Simulation summary

formula	space group	case	functional	remark	result	measured
cubic MgIr2Al	#225	-	DFT-LDA	-	theoretical band gap 0.00 eV	-
PbSe	-	2D slab	DFT-LDA	-	mean electron mass 0.11 electron masses	-
AlGaHfMoO8	Cm	-1.2% biaxial strain in the (010) plane	GLLB-SC	doubtful	hole mass (harmonic mean over directions) 6.511 m_e	-
orthorhombic NiAl7	#65	-	EAM (force field)	-	volume 16.0 Å³ per atom	-
cubic SrTl	#221	-	PBEsol+D3(BJ)	-	volume 30.6 Å³ per atom	volume = 32.58 Å³/atom (diffraction)
orthorhombic Ta3Mn3Sb2	#25	+1.2% biaxial strain in the (010) plane	PET-OMat-S (machine-learned potential)	-	energy relative to the unstrained cell 3.798 meV/atom; mean in-plane stress, positive in tension 3.058 GPa	-
siderite (FeCO3)	-	-	DFT (PBEsol)	-	density of states within about 0.2 eV of the Fermi level 0.890 states/eV per atom; spin polarisation near the Fermi level -100 %; largest spin moment on one atom 3.374 μB	ordered moment = 5 μB (calcite type, for Fe, neutron diffraction)
tetragonal ordered Cd0.5Hg0.5Br2	#115	+1% biaxial strain in the (001) plane	PBE+D3(BJ)	-	strain normal to the (001) plane -1.643 %	-
Ga2AsSb	P-4m2	on the lattice of In2AsSb	DFT (PBE)	doubtful	elastic constant C44 23.24 GPa; Poisson's ratio (Hill average) 0.030; longitudinal speed of sound in a polycrystal 3.211 km/s; transverse speed of sound in a polycrystal 2.235 km/s; elastic Debye temperature 225.4 K	-
Mg3CoSi2O8	Imma	-	r2SCAN meta-GGA	-	net moment 0.21 μB per atom	-
cubic Cd3Bi2	#224	-	optB88-vdW	doubtful	density of states within about 0.2 eV of the Fermi level 0.366 states/eV per atom	-
GeSi2O6	C222	+1% uniaxial strain along [010]	rigid-ion Morse (force field)	-	volume 14.9 Å³ per atom	-
BaGa2H2	P-3m1	-	DFT-LDA	-	density of states within about 0.2 eV of the Fermi level 0.059 states/eV per atom	-
CdZnO2	P-4m2	+1.5% uniaxial strain along [100]	DFT (PBE)	-	volume 14.5 Å³ per atom	-
Pd2GeSi	Pmc21	-	DFT (PBEsol)	-	energy of formation -0.55 eV per atom	-
marcasite-type RuAs2	#58	-	PW91	-	volume 17.3 Å³ per atom	volume = 16.61 Å³/atom (diffraction)